First-principles data

Calculations on MgFeCr4O8 in Imm2 (-0.75% uniaxial strain along [100]) with r2SCAN yield a magnetic moment of 0.29 Bohr magnetons per atom.

Calculations on MnSbSe2I in C2/m, #12 (opposite spins on successive (001) layers) with PBE yield a V/N of 27.8 Å^3/atom. In experiments on MnSbSe2I (C2/m), the volume is 27.15 Å³/atom (153 K, diffraction).

Calculations on Pt6TiSi2 in P-6 with PET-OMat-S (machine-learned potential) yield a compression modulus of 202 GPa.

With LDA, we obtain for cubic Rb3Bi in Fm-3m (+1.5% uniaxial strain along [111]) an E_strain of 0.923 meV per atom and a uniaxial normal stress (compression negative) of 0.425 GPa.

With CHGNet 0.3.0 (machine-learned potential), we obtain for fcc Ir in Fm-3m a vL (polycrystal) of 4.545 km s⁻¹, a transverse sound velocity vt of the polycrystalline aggregate of 1.866 km s⁻¹ and a θD from the mean sound velocity of 257.5 K. Experiment gives Ir (Fm-3m) a longitudinal speed of sound of 5.38 km/s (298 K), a transverse speed of sound of 3.145 km/s (298 K, quasi-isotropic) and a Debye temperature of 425 K (fcc, 0 K).

Calculations on CSi2 in Cm with PBEsol yield a compression modulus of 142 GPa.

With PBEsol, we obtain for ordered LiTa0.5Nb0.5O3 in P4/m, #83 a CBM effective mass of 0.45 m0.

Calculations on ordered Hf0.25Ti0.75N in C2/m, #12 ((100) biaxial strain, ε = -2.4%) with PBE yield a V/N of 9.8 Å^3/atom.

With RPBE, we obtain for ordered KI0.5Br0.5 in P4/mmm, #123 a directionally averaged hole effective mass (harmonic mean) of 1.523 m0.

With PBE, we obtain for SbNi2AlO6 in R3, #146 a magnetic moment of 0.00 Bohr magnetons per atom.

Calculations on ordered HfGe0.5Si0.5O4 in R3m, #160 with PBE yield a CBM effective mass of 0.71 m0.

Calculations on Gd6Rh7Ga8Sn8 in Fm-3m, #225 with PBE+U yield a formation energy per atom of -0.59 eV per atom.

Calculations on BaSrTiSnO6 in P42/mmc, #131 with rigid-ion Morse (force field) (remark: doubtful: the cells may differ in a second way, such as a distortion that only some of them made, so their differences needn't come from the stated change) yield a V/N of 13.1 Å^3/atom.

With PET-MAD-S 1.6 (machine-learned potential), we obtain for cubic perovskite KSnI3 in Pm-3m, #221 (at 1.5 GPa) a V/N of 43.8 Å^3/atom.

Calculations on CaZn2P2 in P-3m1 (+1.5% biaxial strain in the (11-20) plane, other dimensions held) with PET-OMAD-S+D3(BJ) (machine-learned potential) yield an E_strain of 4.450 meV per atom and a mean in-plane stress σ∥ (positive = tensile) of 2.592 GPa.

With SevenNet-0 (machine-learned potential), we obtain for Sc2Al3BN6 in Cm a formation energy per atom of -1.29 eV per atom.

With PBE, we obtain for B1 LaSb (remark: without LO-TO splitting) a maximum zone-center phonon frequency (no LO-TO splitting) of 118 cm-1.

Calculations on TiMo3Ge8 in Pm, #6 (uniaxial strain ε = -2% along [100]) with PBEsol yield a lattice parameter a of 6.243 Å, a unit-cell edge length b of 3.441 Å, a cell length c of 8.673 Å, a ρ of 8.171 g cm⁻³, a ⟨dNN⟩ of 2.579 Å and a shortest Mo nearest-neighbour distance of 2.553 Å.

Calculations on anatase TiO2 (+3% biaxial strain parallel to (100), zero out-of-plane strain) with PBEsol yield an E_strain of 24.27 meV per atom and a mean in-plane stress σ∥ (positive = tensile) of 10.74 GPa.

With PBE, we obtain for GdNiGa2 in Cmmm, #65 a lattice parameter a of 4.145 Å, a unit-cell edge length b of 17.52 Å, a cell length c of 4.099 Å, a ρ of 7.931 g cm⁻³ and a ⟨dNN⟩ of 2.577 Å.

With LDA, we obtain for L10 FePt in P4/mmm, #123 ((001) biaxial strain, ε = +1.5%) a calculated electronic band gap of 0.00 eV.

Calculations on NiBi2SnO6 in Cm, #8 with PBE (remark: not the ground state) yield a ρ of 8.031 g cm⁻³, a ⟨dNN⟩ of 2.046 Å, a lattice parameter a of 5.976 Å, a unit-cell edge length b of 5.796 Å, a cell length c of 8.262 Å and a conventional-cell β of 92.40 deg.

With PET-OMat-S (machine-learned potential), we obtain for sinoite (Si2N2O) ((001) biaxial strain, ε = -3%) an E_strain of 19.86 meV per atom and a mean in-plane stress σ∥ (positive = tensile) of -8.287 GPa.

Calculations on CoNiGe2 in Pmc21, #26 ((100) biaxial strain, ε = +1%) with CHGNet 0.3.0 (machine-learned potential) yield an E_strain of 0.597 meV per atom and a mean in-plane stress σ∥ (positive = tensile) of 0.679 GPa.